Compound & Symmetry & System & experimental value & Method & Remark & Result \\
\hline
BeAg₂TiSe₄ (beryllium silver titanium selenide) & I4̄ & at 3 GPa & - & CAM-B3LYP & - & calculated smallest valence-to-conduction band gap at the same k-point 5.130 eV \\
AgZn₂AlO₄ (silver zinc aluminum oxide) & I4̄2m & - & - & DFT (PBEsol) & without LO-TO splitting & maximum zone-center phonon frequency (no LO-TO splitting) 722 cm⁻¹ \\
Rb₂TaF₄ (rubidium tantalum fluoride) & Fmmm & - & - & PET-OMat-S (machine-learned potential) & - & average volume per atom 20 Å³/atom \\
LiAlSe2 & P-4m2 & - & - & rVV10 & - & electron effective mass 0.18 m_e \\
Ba2CaLaSb2 & P-4m2 & - & - & DFT (PBEsol) & without LO-TO splitting & maximum zone-center phonon frequency (no LO-TO splitting) 165 cm⁻¹ \\
KLiZnSe₂ (potassium lithium zinc selenide) & I4̄m2 & - & - & PET-OMat-S (machine-learned potential) & - & isotropic shear modulus μ (Hill approximation) 11.65 GPa; modulus of elasticity (Hill average) 30.64 GPa; elastic stiffness c11 65.97 GPa; elastic stiffness c12 9.19 GPa; elastic stiffness c13 12.93 GPa; elastic stiffness c33 47.36 GPa \\
TiSiC₂ & R3m & -0.5% uniaxial strain along [0001] & - & rSCAN & - & average volume per atom 12 Å³/atom \\
Ta₂CSb & P6₃/mmc & - & - & DFT (r2SCAN) & - & ρ 13.04 g/cm³; mean NN distance 2.390 Å; unit-cell parameter a 3.384 Å; length of lattice vector c 12.73 Å; average nearest-neighbor distance at the 3-coordinate Ta site 2.228 Å \\
RbBiTe₂ (rubidium bismuth telluride) & R3̄m & - & - & WC & - & calculated bandgap energy 1.0 eV \\
Cd4SSe3 & Pm & -0.8% biaxial strain in the (001) plane & - & PET-OMat-S (machine-learned potential) & - & lowest Γ-point phonon frequency excluding acoustic modes (imaginary reported as negative) 35.01 cm⁻¹ \\
Cu₃YAl₂O₆ (copper yttrium aluminum oxide) & C2/m & - & - & hybrid DFT (HSE06) & - & average volume per atom 12 Å³/atom \\
Ti₂NbGe₃ (titanium niobium germanide) & P6̄m2 & - & - & DFT (r2SCAN) & - & electronic density of states near the Fermi level (within about 0.2 eV) 0.559 states/eV per atom; polarization-averaged intraband plasma energy 5.062 eV; basal-plane Drude plasma energy ħω_p 5.778 eV; free-carrier plasma energy in the c direction 3.178 eV; orientation-averaged ρλ product 11.65 10⁻¹⁶ Ω m²; bulk resistivity × MFP, basal plane 9.164 10⁻¹⁶ Ω m² \\
ordered CuS₀.₂₅Se₀.₂₅Te₀.₅ & P3m1 & - & - & DFT (r2SCAN) & - & average volume per atom 21 Å³/atom \\
NaAuGeSe₂ & P2/c & - & - & revTPSS & doubtful: it includes the strain energy of another functional's geometry & enthalpy of formation -0.4 eV atom⁻¹ \\
scheelite ScVO₄ & - & - & ScVO4 (I41/amd): volume 11.79 Å³/atom (296 K, diffraction) & DFT (LDA) & - & average volume per atom 10 Å³/atom \\
intermetallic Ti₃ZnCo₂ & P4/mmm & - & - & PET-OMat-S (machine-learned potential) & - & average volume per atom 14 Å³/atom \\
Ge4S7O & P1 & - & - & DFT (PBEsol) & - & bulk elastic modulus 20 GPa \\
FeSnF₆ (iron tin fluoride) & R3̄ & - & - & DFT (PBEsol) & - & enthalpy of formation -2.2 eV atom⁻¹ \\
NbAs (niobium arsenide) & P4/nmm & - & - & DFT (LDA) & - & electronic density of states near the Fermi level (within about 0.2 eV) 0.440 states/eV per atom; average band velocity magnitude at EF 3.908 10⁵ m/s \\
Pb₂CdI₆ (lead cadmium iodide) & P3̄1m & at 1.5 GPa & - & rVV10 & - & average volume per atom 38 Å³/atom \\
Sc₃Sb₂Se & Immm & - & - & vdW-DF-cx & - & calculated bandgap energy 0.0 eV \\
Cs₂SrSnTe₄ (cesium strontium tin telluride) & I4̄2m & on the lattice of Rb2SrSnTe4 & - & DFT (r2SCAN) & - & lowest Γ-point phonon frequency excluding acoustic modes (imaginary reported as negative) 41.16 cm⁻¹ \\
CsOsF₆ (cesium osmium fluoride) & R3̄m & - & - & optB86b-vdW & doubtful: it includes the strain energy of another functional's geometry & enthalpy of formation -2.2 eV atom⁻¹ \\
MgHg₂Zn₃Te₆ (magnesium mercury zinc telluride) & P3m1 & - & - & PET-OMAD-S+D3(BJ) (machine-learned potential) & - & elastic stiffness c44 11.01 GPa; Poisson's ratio (Hill) 0.367; longitudinal wave speed cL in a polycrystal 3.201 km s⁻¹; polycrystalline transverse sound velocity 1.469 km s⁻¹; elastic Debye temperature θD 158.9 K \\